Calculated properties

- Mg2AsBr (space group R3m), on the lattice of Mg2AsCl: HSE calculated smallest direct gap 0.877 eV
- strontium cobalt chromium oxide Sr$_{5}$Co$_{2}$CrO$_{10}$ (space group Cm, No. 8): PBE+U lattice constant a 7.517 Å, b 7.660 Å, lattice parameter c 9.766 Å, conventional unit cell angle β 112.6 degrees
- BInN$_{4}$Sc$_{2}$ (space group P2/m, No. 10): GGA-PBE B-site bond length averaged over the 6 nearest neighbours 2.607 Å
- HgO$_{3}$Si (space group C2/m, No. 12): PBE+D3(BJ) lattice constant a 14.10 Å, b 2.954 Å, lattice parameter c 6.186 Å, D$_{calc}$ 7.145 g cm⁻³, mean nearest-neighbour (NN) spacing 1.769 Å, conventional unit cell angle β 93.74 degrees
- AsOSbZn (space group P4/nmm, No. 129), pressure: 3 GPa: r²SCAN density of states within about 0.2 eV of the Fermi energy 0.113 states/eV per atom
- indium gallium selenide In$_{5}$Ga$_{3}$Se$_{8}$ (space group P3m1, No. 156): rev-vdW-DF2 formation enthalpy -0.49 eV per atom
- AuPdSn$_{2}$ intermetallic (space group P-31m, No. 162): GGA-PBE volume 22.3 Å³ per atom
- TaCuAl10 (space group R-3), -1% uniaxial strain along [0001]: GGA-PBEsol lattice constant a 4.998 Å, lattice parameter c 26.08 Å, D$_{calc}$ 4.541 g cm⁻³, mean nearest-neighbour (NN) spacing 2.703 Å, minimum first-shell distance around Ta 2.754 Å, largest Ta–ligand distance in the first coordination shell 2.886 Å
- delafossite AgAlO$_{2}$ (space group R-3m, No. 166), -3.6% [0001] uniaxial strain: GGA-PBEsol lattice constant a 2.906 Å, lattice parameter c 17.61 Å, D$_{calc}$ 6.451 g cm⁻³, mean nearest-neighbour (NN) spacing 1.938 Å, minimum first-shell distance around Al 1.911 Å, largest Al–ligand distance in the first coordination shell 1.911 Å [experimental value: unstrained AgAlO2 (3-layer polytype, R-3m): a = 2.887, c = 18.316 Å (powder XRD)]
- half-Heusler CoMnTe: GGA-PBE volume 16.7 Å³ per atom
- B2 AlNi (space group Pm-3m, No. 221), -0.8% (111) biaxial strain: GGA-PBE density of states within about 0.2 eV of the Fermi energy 0.411 states/eV per atom, ⟨v$_{F}$⟩ 7.332 10⁵ m/s, strain energy per atom 1.736 meV per atom, average in-plane stress (σ$_{xx}$ + σ$_{yy}$)/2 (tensile > 0) -2.918 GPa
- rutile O$_{2}$Ta: revTPSS (remark: doubtful: it includes the strain energy of another functional's geometry) formation enthalpy -2.51 eV per atom
- zincblende GeSi: GGA-PBE volume 21.9 Å³ per atom
- Si9C (space group Imm2), +6.75% shear strain between [001] and [010]: GGA-PBEsol calculated band gap 0.00 eV
- LaAlO3 (space group I4/mcm), +3% uniaxial strain along [001]: GGA-PBE lowest optical-branch frequency at the BZ center (negative for an imaginary mode) 27.24 cm⁻¹
- cadmium mercury sulfide CdHgS$_{2}$ (space group P-4m2, No. 115): r²SCAN elastic stiffness constant C$_{33}$ 70.18 GPa, elastic stiffness constant C$_{44}$ 23.55 GPa, ν$_{H}$ 0.379, aggregate compressional wave velocity V$_{P}$ 3.647 km s⁻¹, S-wave velocity of the polycrystalline material 1.611 km s⁻¹, Debye temperature from elastic constants 183.2 K
- Hg$_{5}$S$_{5}$SeZn (space group P2, No. 3): PET-OMAD-S (machine-learned potential) formation enthalpy -0.29 eV per atom
- CN$_{2}$VZr$_{2}$ (space group Immm, No. 71): GGA-PBE density of states within about 0.2 eV of the Fermi energy 0.499 states/eV per atom, degree of spin polarisation around E$_{F}$ 2.74 %, maximum site-projected spin moment 0.121 Bohr magnetons
- Sn2GeSi (space group P-4m2): GGA-PBEsol B$_{0}$ 57 GPa
- hafnium zirconium oxide Hf$_{3}$ZrO$_{8}$ (space group P-4m2, No. 115), +0.5% [100] uniaxial strain: GGA-PBE lattice parameter c 10.48 Å, D$_{calc}$ 9.225 g cm⁻³, mean nearest-neighbour (NN) spacing 2.067 Å, minimum first-shell distance around Zr 2.072 Å, largest Zr–ligand distance in the first coordination shell 2.080 Å, average Poisson strain -0.171 %
- rock-salt CsCl (space group Fm-3m), +1% uniaxial strain along [111]: GGA-PBE (remark: without LO-TO splitting) highest phonon wavenumber at q = 0 (without LO–TO splitting) 86 cm⁻¹ [experimental value: CsCl (Pm-3m): highest zone-centre phonon = 101 cm⁻¹ (film, far-infrared transmission)]
- rocksalt InN (space group Fm-3m, No. 225), strained +1.5% in shear between [110] and [001]: SCAN strain energy per atom 1.123 meV per atom, shear component of the stress tensor 1.883 GPa
- scandium indium gallium oxide ScInGa$_{2}$O$_{6}$ (space group P-3m1, No. 164): SevenNet-l3i5 (machine-learned potential) (remark: without LO-TO splitting) highest phonon wavenumber at q = 0 (without LO–TO splitting) 630 cm⁻¹
- γ-CuI (space group F-43m, No. 216): GGA-PBE calculated band gap 1.12 eV [experimental value: band gap = 3.1 eV (zincblende)]
- CrCsP$_{2}$Te$_{7}$ (space group C2, No. 5), -2% [100] uniaxial strain: GGA-PBE lattice constant a 10.00 Å, b 11.26 Å, lattice parameter c 7.832 Å, D$_{calc}$ 4.306 g cm⁻³, mean nearest-neighbour (NN) spacing 2.660 Å, minimum first-shell distance around Cr 2.672 Å
- As$_{2}$In$_{3}$P (space group P3m1, No. 156), -2% [0001] uniaxial strain: GFN1-xTB (tight binding) lowest optical-branch frequency at the BZ center (negative for an imaginary mode) 15.74 cm⁻¹
- hexagonal La$_{2}$O$_{3}$ (space group P-3m1, No. 164), strained +6.75% in shear between [1-100] and [11-20]: WC lowest optical-branch frequency at the BZ center (negative for an imaginary mode) 108.4 cm⁻¹
- FeCoPtNi intermetallic (space group Pmmm, No. 47), pressure: 6 GPa: GGA-PBE largest Co–ligand distance in the first coordination shell 2.591 Å, volume change -2.711 %
- HfO2 (space group Pca21), -0.75% biaxial strain in the (001) plane: GGA-PBE electron band mass 2.04 mₑ
- K2PtC2 (space group P-3m1), +4.5% biaxial strain in the (11-20) plane: r²SCAN volume 25.1 Å³ per atom
- CoFe intermetallic (space group Cmmm, No. 65), -2% (001) biaxial strain: GGA-PBE magnetic moment 2.17 μB/atom [experimental value: unstrained CoFe (CuZn type, Pm-3m): saturation moment per atom = 2.35 μB (0 K, ordered state)]
- BaCd2P2 (space group P-3m1), +1.6% biaxial strain in the (0001) plane, other dimensions held: GGA-PBE (remark: doubtful) ε$_{∞}$ (isotropic average) 13.50, n$_{∞}$ (orientational average) 3.674